Calculated properties

## Pt2CuB (Cmcm)
DFT (r2SCAN) results
heat of formation: -0.26 eV/atom

## rhombohedral Ag$_3$Pt$_2$ (R-3m), (0001) surface plane
RPBE results
ΔE_O (RPBE): 2.30 eV
DFT-RPBE OOH adsorption energy: 4.24 eV
RPBE ΔΔE_ads (O − OOH): -1.94 eV

## monoclinic NbAgKCsS$_4$ (C2/c), no spin
r2SCAN+rVV10 results
ρ$_{calc}$: 3.56 g/cm³
cohesive energy: 4.18 eV/atom

## monoclinic SnIr$_2$Ca$_2$ (C2/c), neutral Ca-site vacancy (V$_\text{Ca}$)
DFT (r2SCAN) results
M$_{tot}$(with vacancy) − M$_{tot}$(pristine): 0.00 μ_B

## hexagonal BiSnPt$_2$ (P-6m2)
r2SCAN+rVV10 results
volume: 21.3 Å³/atom

## tetragonal Pb$_2$AlNi$_5$ (I4/mmm)
DFT (r2SCAN) results
remark: the magnetic order is undecided
magnetic moment: 0.00 μB/atom

## cubic Mn$_3$Co$_2$O$_8$ (P4$_3$32)
r2SCAN+U results
magnetic moment: 0.23 μB/atom

## tetragonal Ni$_2$MgP$_2$ (I4/mmm), H in an interstitial position (H$_\text{i}$)
DFT (r2SCAN) results
binding energy for single-H insertion: -1.10 eV
excess volume of the cell with one added H atom over the pristine cell: 4.1 Å3
change in total magnetic moment of the cell on adding one H atom: 0.00 μ_B

## rhombohedral Mn$_4$Si$_3$P (R3)
DFT (r2SCAN) results
volume: 11.6 Å³/atom

## MnB (Cmcm), (101) surface, slab: large
RPBE results
ΔE_O (RPBE): -0.81 eV

## Ge3AsTe4 (Imm2)
r2SCAN+rVV10 results
volume: 26.1 Å³/atom

## cubic ThGe (Fm-3m), (100) surface plane
DFT (r2SCAN) results
E$_{vac}$ − E$_F$: 3.89 eV

## triclinic Cs$_{18}$Br$_{19}$ (P-1)
hybrid DFT (HSE06) results
calculated band gap: 2.75 eV

## hexagonal Ru$_2$Ba$_5$O$_9$Cl$_2$ (P6$_3$/mmc)
r2SCAN+rVV10 results
volume: 20.2 Å³/atom
experimental value: volume = 20.60 Å³/atom (diffraction)

## CsZnIn2As3 (P42/mmc)
r2SCAN+rVV10 results
heat of formation: -0.47 eV/atom

## LaVO4 (P21/c)
DFT (r2SCAN) results
self-trapping energy of the hole polaron: 0.48 eV
STH level depth: 1.66 eV

## tetragonal BeCd$_4$Te$_5$ (I-4)
r2SCAN+rVV10 results
volume: 31.7 Å³/atom

## monoclinic Al$_{22}$Mg$_7$O$_{40}$ (C2)
DFT (r2SCAN) results
ρ$_{calc}$: 3.58 g/cm³
energy relative to competing phases: 29 meV per atom
cohesive energy: 6.21 eV/atom

## tetragonal MoO$_5$S (P4/n)
DFT (r2SCAN) results
volume: 11.4 Å³/atom

## LiTaO2 (P63/mmc)
the study of doping limits (r2SCAN, against HSE06's band edges) results
n-type doping limit below the conduction band minimum: 1.82 eV

## Th3Pt3Sb4 (I-43d), (211) surface
DFT (r2SCAN) results
remark: may be polar
specific surface energy: 1.27 J/m²

## tetragonal MnV$_4$O$_{20}$As$_3$ (P-4)
r2SCAN+rVV10 results
magnetic moment: 0.00 μB/atom

## hexagonal AuScSi (P-6m2)
DFT (r2SCAN) results
volume: 17.7 Å³/atom
experimental value: volume = 17.42 Å³/atom (diffraction)

## orthorhombic Mn$_3$N$_4$ (Pnma), (211) surface plane
DFT (r2SCAN) results
specific surface energy: 1.73 J/m²